We ran DFT (PBE) on LaScSi2O7 (C2) (+2.4% biaxial strain in the (010) plane, other dimensions held) and found that its computed electronic band gap is 4.28 eV.

We ran SevenNet-0 (machine-learned potential) on Sn₂GeSi₄ (R3m) and found that its formation energy is 0.10 eV/atom.

When Hg₃ZnSe₂TeS (Pm) (-2% (001) biaxial strain) is calculated with DFT (PBEsol), the strain energy is 5.574 meV per atom and the average in-plane stress (σxx + σyy)/2 (tensile > 0) is -1.546 GPa.

In experiments on TlCl (Pm-3m), the band gap is 3.22 eV (indirect). We ran DFT (PBE) on TlCl (Pm-3m) and found that its computed electronic band gap is 2.19 eV.

We ran EAM (force field) on FePtNi₂ (Pmma) (+1.5% (100) biaxial strain) and found that its strain energy is 4.390 meV per atom and its average in-plane stress (σxx + σyy)/2 (tensile > 0) is 3.972 GPa.

Measurements on BaFe2P2O8 (R-3) find an optical gap of 1.5 eV (optical spectroscopy). We ran r2SCAN meta-GGA on BaFe₂P₂O₈ (P1̄) and found that its computed electronic band gap is 0.35 eV.

When BeBrCl (Pbam) is calculated with PBE+D3(BJ), the softest optical mode frequency at q = 0 (negative if unstable) is 32.04 1/cm, the relative permittivity εr (electronic contribution, averaged over directions) is 2.854 and the long-wavelength refractive index n∞ averaged over polarisation directions is 1.690.

We ran DFT (PBE) on HfTa₂NbC₄ (Cmmm) (uniaxial strain ∥ [100]: +3%) and found that its density of states N(E) averaged over approximately EF ± 0.2 eV is 0.303 states/eV per atom, its strain energy is 14.01 meV per atom and its longitudinal stress in uniaxial tension (+) or compression (−) is 12.92 GPa.

When MnAs₂O₄ (P4₂/mbc) is calculated with r2SCAN meta-GGA, the magnetic moment is 0.00 Bohr magnetons per atom.

When zinc selenate (ZnSeO₄) (Pnma) is calculated with BLYP, the computed smallest valence-to-conduction band gap at the same k-point is 1.592 eV.

We ran LDA+SOC on CuZr (Pm-3m) (-2% biaxial strain in the (111) plane) and found that its computed electronic band gap is 0.00 eV.

We ran r²SCAN+rVV10 on HfVO₄ (Pmn2₁) and found that its largest local magnetic moment (spin contribution) is 1.009 Bohr magnetons.

We ran DFT (PBEsol) on Zr₁₀AlPb₆Sn (P3̄1m) and found that its density of states N(E) averaged over approximately EF ± 0.4 eV is 0.603 states/eV per atom.

We ran r2SCAN meta-GGA on NiCu9 (P-6m2) and found that its cell volume per atom is 11.4 Å³/atom.

When Sn2Ge3Si7 (P3m1) is calculated with AM05 (remark: doubtful: it includes the strain energy of another functional's geometry), the formation energy is 0.10 eV/atom.

When epsilon-indium monoselenide (P6̄m2) (-1.5% (0001) biaxial strain) is calculated with PET-OMAD-S+D3(BJ) (machine-learned potential), the cell volume per atom is 26.8 Å³/atom.

When HfSnP₂Br₂ (Pm) is calculated with DFT (PBEsol) (remark: doubtful: it includes the strain energy of another functional's geometry), the formation energy is -0.65 eV/atom.

When AuAg₉InGe (Pm) is calculated with DFT (PBE), the computed electronic band gap is 0.00 eV.

When TiSi2O6 (C2) (-2.4% uniaxial strain along [010]) is calculated with rigid-ion Morse (force field), the strain energy is 1.567 meV per atom and the longitudinal stress in uniaxial tension (+) or compression (−) is -1.456 GPa.

When ordered Hf₀.₅Zr₀.₅N (P4/mmm) is calculated with PET-OMat-S (machine-learned potential), the cell volume per atom is 11.9 Å³/atom.

We ran DFT-LDA on ZnAuAlO₄ (R3m) (external pressure of 8 GPa) and found that its density of states N(E) averaged over approximately EF ± 0.2 eV is 0.325 states/eV per atom.

As measured, GdN (Fm-3m) has a saturation moment per atom of 3.3 μB (0 K). When rock salt gadolinium nitride is calculated with r2SCAN meta-GGA, the magnetic moment is 3.50 Bohr magnetons per atom.

We ran MS2 on HfZrSe4 (I-4m2) and found that its computed electronic band gap is 0.19 eV.

In the lab, Al2SiO5 (Pnma) shows a band gap of 9.1 eV (single crystal, XPS valence edge plus core-level electron energy loss onset). We ran HSE06@PBE on sillimanite (Al₂SiO₅) and found that its computed electronic band gap is 6.80 eV.

We ran DFT (PBE) on Ca₂BiNbO₆ (I4/m) and found that its effective mass of electrons is 0.62 mₑ.

When L12 VRh₃ is calculated with r2SCAN meta-GGA, the formation energy is -0.42 eV/atom.

We ran DFT (PBEsol) on Ni₅CuSn₆ (P3̄m1) and found that its elastic tensor component C33 is 182.1 GPa and its elastic tensor component C44 is 80.87 GPa.

We ran GFN1-xTB (tight binding) on PbGe9 (Imm2) and found that its density of states N(E) averaged over approximately EF ± 0.2 eV is 0.046 states/eV per atom, its shear modulus (VRH average) is 29.06 GPa, its Young's modulus (Voigt–Reuss–Hill average) is 75.83 GPa, its Hill-averaged Poisson ratio is 0.305, its longitudinal wave velocity of the polycrystalline aggregate is 4.316 km/s and its transverse acoustic velocity vT in polycrystalline form is 2.287 km/s.

We ran PBE+D3(BJ) on PdNiTe₄ (P2/m) (+3% (001) biaxial strain) and found that its density of states N(E) averaged over approximately EF ± 0.2 eV is 0.507 states/eV per atom, its strain energy is 12.85 meV per atom and its average in-plane stress (σxx + σyy)/2 (tensile > 0) is 2.897 GPa.

When Ga₅NP₂As₂ (R3m) is calculated with DFT (PBE), the formation energy is -0.22 eV/atom.

When LaIrSi₃ (I4mm) is calculated with DFT (PBEsol), the formation energy is -0.92 eV/atom.

We ran SevenNet-0 (machine-learned potential) on CoPt₂NiSi₄ (Pm) and found that its cell volume per atom is 13.6 Å³/atom.